δ-NW (P-6m2) | MACE-MPA-0 (machine-learned potential) | volume: 9.8 Å³/atom; vs experiment: volume = 10.23 Å³/atom (diffraction)
Ni2Sc7Te2 (Imm2) | PET-OMat-S (machine-learned potential) | volume: 21.6 Å³/atom
MgNi2O4 (I41/a), no spin | DFT (LDA) (remark: doubtful: it includes the strain energy of another functional's geometry) | energy relative to the ferromagnetic start: 111.3 meV per Ni atom
BiNbO6Sn2 (R3), +4.5% uniaxial strain along [11-20], other dimensions held | DFT-HSE06 | calculated smallest direct gap: 3.331 eV | hole mass (harmonic mean over directions): 0.637 m_e
BaSrCdP2 (Cmc21) | DFT-PBEsol | formation energy: -0.95 eV/atom
ordered Hf2Pt2In0.5Ga0.5Sb (I-4) | DFT-r2SCAN | onset of strong absorption (10 per μm): 1.967 eV | reflectance at 589 nm: 47.24 % | refractive index at 589 nm: 5.269 | extinction coefficient at 589 nm: 0.802 | refractive index at 193 nm: 2.250 | extinction coefficient at 193 nm: 2.474
Al2O4Sr (P21), -1% biaxial strain in the (010) plane | PET-OMat-S (machine-learned potential) | energy relative to the unstrained cell: 1.330 meV/atom | mean in-plane stress, positive in tension: -1.509 GPa
Rh3Te2 (R32) | DFT-r2SCAN | volume: 20.0 Å³/atom; vs experiment: Rh3Te2 (Cmcm): volume = 17.70 Å³/atom (diffraction)
BaK2O7Ta2 (I4/mmm) | DFT-PBEsol | mean electron effective mass: 0.43 m_e
LaBiAl2O6 (Imm2) | DFT-HSE06 | calculated band gap: 4.68 eV
Pt2Si3 (P-3m1) | BLYP | calculated band gap: 0.00 eV
AgH6IrLi2 (P-3m1) | DFT (LDA) | elastic constant C44: -0.52 GPa
O8PbSrW2 (I-4) | GAM | volume: 15.7 Å³/atom
C11H12FIN4O3 (P1), at 0.5 GPa | r2SCAN+D3(BJ) | hole mass (harmonic mean over directions): 2.220 m_e
ordered Cd0.25Hg0.5Zn0.25Te (I-4), -1.6% biaxial strain in the (001) plane | SevenNet-l3i5 (machine-learned potential) | volume: 34.4 Å³/atom
C4H6O2 (Fdd2), at 2 GPa | rVV10 | volume: 8.2 Å³/atom